DFT results

DFT (LDA) predicts that rock salt indium nitride [Fm-3m] has a calculated band gap of 0.27 eV. In experiments on InN (phase not stated), the band gap is 0.7 eV (typical value).

revPBE predicts that tetragonal ordered W0.6Mo0.4 [I4/mmm] has a calculated band gap of 0.00 eV.

DFT (PBEsol) predicts that tetragonal Sb3AlP4 [P-4m2] (with the lattice vectors of In3AlP4) has a calculated band gap of 0.00 eV.

DFT (PBE) predicts that tetragonal RuCuTi2 [P4/mmm] has a calculated band gap of 0.00 eV.

hybrid DFT (HSE06) predicts that zinc blende gallium phosphide has a calculated band gap of 2.29 eV. As measured, it has a band gap of 2.24 eV (p-type).

DFT (PBEsol) predicts that tetragonal palladium oxide [P4_2/mmc] has a calculated band gap of 0.00 eV. Experimentally, PdO (P42/mmc) has a band gap of 1.0 eV.

GW (G0W0@PBE) gives rock salt calcium oxide (at a pressure of 16 GPa) a calculated band gap of 5.85 eV. In the lab, CaO (Fm-3m) at ambient pressure shows a band gap of 7.0 eV.

HSE06@PBE predicts that trigonal ordered ZnS0.5Se0.5 [P3m1] ((0001) in-plane biaxial strain of -0.8%) has a calculated band gap of 2.64 eV.

WC predicts that cubic Si4GeC3 [P-43m] has a calculated band gap of 0.00 eV.

DFT (PBE) predicts that orthorhombic Ga3NP2 [Imm2] has a calculated band gap of 0.34 eV.

DFT (r2SCAN) predicts that tetragonal BaCu2Se2 [I4/mmm] has a calculated band gap of 0.70 eV. As measured, BaCu2Se2 (Pnma) has a band gap of 1.63 eV (diffuse reflectance).

DFT (PBEsol) predicts that L10 AgPd [P4/mmm] has a calculated band gap of 0.00 eV.

rSCAN predicts that β-tin silicon [I4_1/amd] has a calculated band gap of 0.00 eV. In the lab, Si (diamond, Fd-3m) shows a band gap of 1.11 eV (298 K).

revPBE predicts that Zn2SiO4 [Fd-3m] has a calculated band gap of 2.68 eV. As measured, Zn2SiO4 (willemite, R-3) has a band gap of 5.4 eV.

DFT (LDA) predicts that GaBNAs [P-6m2] (+0.5% biaxial strain in the (0001) plane) has a calculated band gap of 0.00 eV.

DFT (PBEsol) gives trigonal CuRh [P-3m1] a calculated band gap of 0.00 eV.

hybrid DFT (HSE06) predicts that antifluorite lithium selenide has a calculated band gap of 3.84 eV.

DFT (r2SCAN) predicts that tetragonal PdRh [P4/mmm] has a calculated band gap of 0.00 eV.

DFT (PBEsol) predicts that body-centered cubic sodium (at a pressure of 4 GPa) has a calculated band gap of 0.00 eV. Experimentally, Na (bcc, Im-3m) at ambient pressure has a band gap of 0 eV (a metal, no gap).

WC gives rhombohedral KAsS2 [R-3m] a calculated band gap of 1.04 eV.

DFT (PBE) predicts that BaPb2As2 [P-3m1] (remark: doubtful: so small a gap may close between the k-points) has a calculated band gap of 0.07 eV.

PBE+rVV10L gives rock-salt LaP [Fm-3m] (at 8 GPa) a calculated band gap of 0.00 eV.

PW91 gives orthorhombic ordered Hg0.5Cd0.5Se0.5Te0.5 [Pmm2] (with the lattice vectors of HgZnSeTe) a calculated band gap of 0.00 eV.

DFT (PBE) predicts that tetragonal zirconium dihydride (at a pressure of 8 GPa) has a calculated band gap of 0.00 eV.